| crystal | space group | system | expt. | functional | remark | result |
|---|---|---|---|---|---|---|
| Ta2WAu(001) | P4/mmm | - | - | r²SCAN | on the Ta side of (001), with the saddle 0.56 eV below the gas | r2SCAN H2O(g) dissociative chemisorption barrier 0.00 eV |
| CoGaAl | Pnma | (212) surface, no spin | - | r²SCAN | - | surface energy γ 1.62 J/m² |
| La2WMoN6 | C2 | - | - | r²SCAN | - | atomic volume 16.5 Å³/atom |
| KNi2P4 | I4/mmm | - | - | GGA-PBEsol | - | incompressibility 103 GPa |
| LiSr2IrO6 | Cmc21 | - | - | r²SCAN | - | incompressibility 89 GPa |
| TlMo3Te3 | P63/m | - | - | r2SCAN+rVV10 | - | ΔEf -0.34 eV/atom |
| Zn4Ti3Ge3O16 | P1 | - | - | r²SCAN | - | mass per unit volume 5.33 g/cm3; cohesive energy 5.22 eV/atom |
| RbNaTl2V2O7 | P3 | - | - | HSE | - | calculated E_gap 3.21 eV |
| ordered Ga0.25Al0.75N | Cm | - | Ga0.25Al0.75N (alloy, wurtzite, P63mc): band gap = 5.25 eV (film, 300 K, deep-UV photoluminescence); Ga0.25Al0.75N (alloy, P63mc): band gap = 5.2 eV (film, doped, 295 K, photoluminescence) | HSE | - | calculated lowest direct bandgap 4.89 eV; calculated band gap with SOC 4.89 eV |
| Cs2RbMg3F9 | R-3m | - | - | r2SCAN+rVV10 | - | atomic volume 15.3 Å³/atom |
| CaCd(SO4)2 | I-4m2 | (100) surface | - | r²SCAN | - | E_vac − E_VBM 7.85 eV |
| Cu3SbS3 | P213 | - | - | r2SCAN+rVV10 | - | modulus of elasticity in shear 11 GPa; E 30 GPa |
| C15 ErPt2 | - | - | - | r²SCAN | - | modulus of elasticity in shear 82 GPa; E 214 GPa |
| Y5Al3Se12 | Ia-3d | - | - | r2SCAN+rVV10 | - | ΔEf -1.69 eV/atom |
| Tl8Al4Si2Te3Se11(01-1) | P1 | - | - | band alignment in G0W0 (on r2SCAN's bands) | - | G0W0 ionization potential 5.31 eV; E_vac − E_CBM (G0W0, most stable face) 2.87 eV |
| Zn7Ge(SH)12Cl4 | C2 | - | - | r²SCAN | - | mass per unit volume 2.62 g/cm3; formation energy ΔEcp relative to the most competing phases 30 meV/atom; cohesive energy 2.88 eV/atom |